DFT results

InScSTe2, sheet, +2% biaxial strain in its plane / hybrid DFT (HSE06) (remark: doubtful) / conduction band minimum below the vacuum level 4.55 eV
titanium tin sulfide (TiSnS4), isolated sheet / DFT (r2SCAN) / conduction band minimum below the vacuum level 6.42 eV
magnesium copper sulfide (MgCu3S4) in P4mm, 8 GPa / DFT (PBE) / density of states within about 0.2 eV of the Fermi energy 0.328 states/eV per atom
Ta in Fm-3m / rev-vdW-DF2 / density of states within about 0.2 eV of the Fermi energy 1.214 states/eV per atom / mean carrier speed at the Fermi energy 5.655 10⁵ m/s
rhenium phosphide (Re3P) in I-42m / DFT (PBE) / density of states within about 0.4 eV of the Fermi energy 0.601 states/eV per atom
magnesium cobalt platinum carbide (Mg2Co3Pt3C2) in P-4m2 / LAK / density of states within about 0.2 eV of the Fermi energy 0.282 states/eV per atom / near-E_F spin polarization -24.53 % / maximum spin magnetic moment on a single atom 1.883 Bohr magnetons
HfZrO3Te, isolated sheet, uniaxial strain of +2% parallel to the shortest primitive vector, no Poisson relaxation / MS2 / ionization potential (IP) 5.22 eV
yttrium scandium gallium nitride (YScGaN3) in P3m1, using the YScInN3 cell parameters / hybrid DFT (HSE06) / calculated lowest direct band-gap energy E_dir 3.006 eV
barium calcium fluoride (BaCaF4) in P4/mmm / DFT (PBE) / formation energy -3.87 eV/atom
antifluorite dimagnesium carbide / PET-MAD-S 1.6 (machine-learned potential) / longitudinal acoustic velocity (polycrystalline average) 8.712 km/s / shear sound speed (polycrystalline) 5.441 km/s / elastic Debye temperature θ_D 751.3 K
stishovite (SiO2) in P42/mnm, at 2.5 GPa / r²SCAN+rVV10 / volume 7.7 Å^3/atom; vs observed: SiO2 (P42/mnm) at ambient pressure: volume 7.77 Å³/atom (diffraction)
D024 HfPd3 / DFT (r2SCAN) / unit-cell edge length a 5.620 Å / lattice parameter c 9.228 Å / ρ_calc 13.10 g/cm3 / mean nearest-neighbour (NN) spacing 2.795 Å; vs observed: a = 5.593, c = 9.193 Å (D0_24)
indium gallium selenide (InGaSe2), isolated sheet / hybrid DFT (HSE06) (remark: doubtful) / conduction band minimum below the vacuum level 3.97 eV
tantalum nitride in Fm-3m, using the ZrN cell parameters / DFT (LDA) / stiffness matrix element C44 38.27 GPa / VRH Poisson's ratio 0.343 / longitudinal acoustic velocity (polycrystalline average) 4.548 km/s / shear sound speed (polycrystalline) 2.226 km/s / elastic Debye temperature θ_D 328.4 K
tin antimonide in P4/mmm, uniaxially strained by -0.75% along [110] / PET-OMAD-S (machine-learned potential) / min. optical phonon freq. at Γ (imag. as negative) 29.52 1/cm
magnesium hafnate in P4mm, using the MgTiO3 cell parameters / GW (G0W0 from PBE) / calculated lowest direct band-gap energy E_dir 3.888 eV
intermetallic Co3Au3Sn2 in Amm2 / DFT (PBEsol) / formation energy 0.16 eV/atom
B20 MnSi in P213 / PW91 / total magnetic moment per atom 0.45 μ_B/atom; vs observed: saturation moment per atom 0.2 μB (cubic B20, single crystal, SQUID magnetometry)
indium monoselenide, isolated sheet, uniaxially strained in-plane by -0.8%, normal to a shortest lattice vector / HSE06@PBE / calculated E_gap 2.06 eV
zinc-blende cadmium sulfide, 1 GPa / DFT (PBEsol) (remark: doubtful) / static dielectric constant ε_0 9.8; vs observed: CdS (P63mc) at ambient pressure: static permittivity 9.02 (single crystal, 300 K, component for shear acoustic mode)
W3GeSi5 in Cm, (010) plane strained biaxially by -2% / PET-OMat-S (machine-learned potential) / volume 13.5 Å^3/atom
lead metastannate in P4mm, using the PbTiO3 cell parameters / DFT (LDA) (remark: doubtful: it relaxed to a cell whose proportions differ from the given one's by over 8%) / calculated E_gap 2.47 eV; vs observed: unstrained PbSnO3 (Fd-3m): band gap 2.8 eV (powder, UV-vis diffuse reflectance)
WC-type tantalum carbide in P-6m2 / DFT (PBE) / min. optical phonon freq. at Γ (imag. as negative) 488.8 1/cm
In2AlAs3 in Imm2 / DFT (PBEsol) / ρ_calc 5.070 g/cm3 / mean nearest-neighbour (NN) spacing 2.517 Å / unit-cell edge length a 4.204 Å / b-axis lattice constant 12.61 Å / lattice parameter c 5.949 Å / ⟨d_NN⟩ (Al site, 4-fold coordination) 2.473 Å
beryllium copper oxide (BeCuO2) in I-42d / vdW-DF-cx (remark: doubtful: it includes the strain energy of another functional's geometry) / formation energy -1.68 eV/atom
titanium vanadium nitride (Ti4V3N7) in C2/m / GFN1-xTB (tight binding) / Hill-averaged shear modulus G_H 82.07 GPa / VRH Young's modulus 218.6 GPa / VRH Poisson's ratio 0.332 / longitudinal acoustic velocity (polycrystalline average) 7.195 km/s / shear sound speed (polycrystalline) 3.611 km/s / elastic Debye temperature θ_D 594.7 K
Y2InGaS6 in P-6m2, at 16 GPa / DFT (PBEsol) / volume 19.9 Å^3/atom
copper zinc oxide (Cu2Zn3O5) in Imm2 / SevenNet-l3i5 (machine-learned potential) / formation energy -0.99 eV/atom
barium calcium hafnium oxide (BaCaHf2O6) in Pmm2 / MACE-MPA-0 (machine-learned potential) / formation energy -3.47 eV/atom
NaCl-type tin monophosphide / PBE+D3(BJ) (remark: without LO-TO splitting) / maximum zone-center phonon frequency (no LO-TO splitting) 141 1/cm
Ga3SbS4 in I4/mmm, (001) plane strained biaxially by -3% / DFT (r2SCAN) / strain perpendicular to the (001) plane 2.198 %
Zn2AsI in P3m1 / DFT (LDA) / density of states within about 0.2 eV of the Fermi energy 0.162 states/eV per atom / mean carrier speed at the Fermi energy 5.261 10⁵ m/s